| crystal | space group | system | theory | remark | result | measured |
|---|---|---|---|---|---|---|
| PbF2 | Fm-3m | - | optB86b-vdW | - | B_0 73 GPa | bulk modulus 61.07 GPa (fluorite, 300 K, adiabatic, from single-crystal elastic constants, ultrasonic pulse) |
| antifluorite Li2S | Fm-3m | - | LDA | - | lattice parameter along the a axis 5.568 Å | a = 5.71 Å (fluorite, X-ray diffraction) |
| α-BeO | - | on the r2SCAN structure | PBE0 | - | calculated minimum direct band gap 10.33 eV | band gap 10.59 eV (ground-state structure, not zinc-blende; at Γ) |
| KTaO3 | Pm-3m | - | BEEF-vdW | - | isotropic shear modulus 122 GPa; effective isotropic Young modulus Y 299 GPa; isotropic Poisson's ratio 0.226; elastic constant C11 400 GPa; elastic constant C12 73.0 GPa; elastic constant C13 73.0 GPa | shear modulus 124 GPa, Young's modulus 316 GPa, Poisson's ratio 0.27, C11 393.6 GPa, C12 103 GPa (cubic, single crystal, 298 K) |
| Ca2CuO3 | Immm | - | AM05 | - | P-wave velocity 6.92 km/s; shear sound velocity 3.91 km/s; T_D 549 K | Debye temperature 513 K (polycrystal, calorimetric, heat capacity fit) |
| tetragonal LaOCl | - | - | vdW-DF2 | - | enthalpy of formation -3.53 eV atom⁻¹ | formation enthalpy -1018.8 kJ/mol (tetragonal, 298 K) |
| hcp Mg | P63/mmc | - | PBE+D3 | without LO-TO splitting | highest phonon wavenumber at q = 0 (without LO–TO splitting) 273 cm^-1 | highest zone-centre phonon 7.23 THz (hcp, 290 K, Γ3+ mode, from force-constant fit to measured phonon data) |
| Pb2V2O5(SeO3)2 | P-1 | - | revTPSS | - | volume per atom 14.1 Å3/atom | volume 14.04 Å³/atom (293 K, diffraction) |
| B1 BaO | - | on the r2SCAN structure | r2SCAN with independent particles and HSE06's gap, at 589 nm | - | n 1.97; Δn 0.000 | refractive index 1.9841 (cubic, single crystal, at 589 nm, 298 K) |
| spinel Si3N4 | - | - | rev-vdW-DF2 | - | lattice parameter along the a axis 7.774 Å | a = 7.8 Å (γ, powder, X-ray diffraction) |
| beta-NaBH4 | P42/nmc | - | optB88-vdW | in the model cell's axes, which needn't be the real crystal's | elastic constant C11 43.5 GPa; elastic constant C12 8.7 GPa; elastic constant C13 12.0 GPa; elastic constant C33 47.9 GPa; elastic constant C44 9.4 GPa; elastic constant C66 8.6 GPa | - |
| La2O2Te | I4/mmm | on the r2SCAN structure | evGW0 | - | calculated energy gap 3.54 eV | - |
| chalcopyrite CuInSe2 | I-42d | - | r2SCAN | - | B_0 62 GPa | bulk modulus 75 GPa |
| Sc2Co | I4/mcm | - | revTPSS | - | volume per atom 18.1 Å3/atom | volume 19.04 Å³/atom (diffraction) |
| β-pyrochlore KOs2O6 | - | - | r2SCAN+D4 | - | lattice parameter along the a axis 10.072 Å | a = 10.101 Å (cubic beta-pyrochlore, X-ray diffraction) |
| chalcopyrite CdSnP2 | I-42d | - | r2SCAN+D4 | - | P-wave velocity 4.76 km/s; shear sound velocity 2.56 km/s; T_D 287 K | Debye temperature 264 K (chalcopyrite) |